In experiments on AlF3 (R-3c), the bulk modulus is 53.06 GPa (powder, 295 K, diamond-anvil X-ray diffraction).
Task: estimate the r2SCAN meta-GGA result for rhombohedral aluminum fluoride.
Answer: B_0 45 GPa

Task: estimate the r2SCAN meta-GGA result for BeB2O4 (Cc).
Answer: B_0 245 GPa

Task: estimate the r2SCAN meta-GGA result for EuTiN2 (R-3m).
Answer: B_0 192 GPa

Q: What does r2SCAN meta-GGA give for EuPd2As2 (I4/mmm)?
A: The B_0 is 98 GPa.

Task: estimate the r2SCAN meta-GGA result for LiNiPdSi (F-43m).
Answer: B_0 157 GPa

Q: What does r2SCAN meta-GGA give for ZrOsB (Pnma) (NSP calculation)?
A: The B_0 is 222 GPa.

Task: estimate the r2SCAN meta-GGA result for Cr3BC (Cmcm) (no spin).
Answer: B_0 309 GPa

Task: estimate the r2SCAN meta-GGA result for LaNiRuSi2 (I-4m2).
Answer: B_0 124 GPa

Task: estimate the DFT (PBE) result for Hf3Ni4Si4 (Immm).
Answer: B_0 176 GPa

Q: What does r2SCAN meta-GGA give for LuMgCd (P63/mmc)?
A: The B_0 is 55 GPa.

Q: What does DFT (PBE) give for Sc6Co2Sn (Immm)?
A: The B_0 is 77 GPa.

Q: What does r2SCAN+rVV10 give for Li4CaEuSi2 (R-3m)?
A: The B_0 is 43 GPa.

Task: estimate the r2SCAN meta-GGA result for LiBePO4 (I-4).
Answer: B_0 81 GPa

Experimentally, MgAl2O4 (Fd-3m) has a bulk modulus of 200 GPa (cubic spinel, Brillouin spectroscopy).
Q: What does DFT (PBE) give for normal spinel magnesium aluminate?
A: The B_0 is 181 GPa.

Task: estimate the r2SCAN meta-GGA result for Ti4CdZn (P4/mmm) (no spin).
Answer: B_0 106 GPa

Q: What does r2SCAN+rVV10 give for KNi2AlO6 (Cmcm)?
A: The B_0 is 78 GPa.